Simulation summary

| Formula | Space group | System | Method | Remark | Result | measured |
|---|---|---|---|---|---|---|
| Mn3O4 | I41/amd | +2% biaxial strain in the (100) plane | GGA-PBEsol | not the ground state | density of states within about 0.4 eV of the Fermi level 0.232 states/eV per atom; spin polarisation near the Fermi level 53.61 %; largest spin moment on one atom 3.815 μB; mean in-plane stress, positive in tension 4.501 GPa | unstrained Mn3O4 (hausmannite, I41/amd): ordered moment 3.78 μB (for Mn, 29 K, tetrahedral A site) |
| ordered Sc0.75Al0.25N | Pm | -3% (010) biaxial strain | HSE | doubtful: it includes the strain energy of another functional's geometry | energy relative to the unstrained cell 8.983 meV/atom | - |
| MnFeNi2P2 | Pmn21 | +2% biaxial strain in the (001) plane | GGA-PBEsol | - | density of states within about 0.4 eV of the Fermi level 0.692 states/eV per atom; spin polarisation near the Fermi level -49.80 %; largest spin moment on one atom 1.904 μB; energy relative to the unstrained cell 7.846 meV/atom; mean in-plane stress, positive in tension 5.974 GPa | - |
| Pt2Si | P-62m | at 5 GPa | r²SCAN | - | volume 14 Å³ per atom | Pt2Si (I4/mmm) at ambient pressure: volume 15.49 Å³/atom (diffraction) |
| ordered InSb0.5As0.5 | P-4m2 | - | GGA-PBE | - | lowest optical phonon at the zone centre (negative if imaginary) 44.13 cm⁻¹ | - |
| ordered PbHf0.5Zr0.5O3 | I4mm | - | r²SCAN | - | electron effective mass 0.33 electron masses | - |
| beta-tellurium trioxide | - | -4.5% biaxial (0001) strain at constant perpendicular cell length | HSE06@PBE | - | computed smallest direct gap 3.150 eV | - |
| ordered Sn0.5Ge2.5C | P3m1 | - | DFT-LDA | - | volume 19 Å³ per atom | - |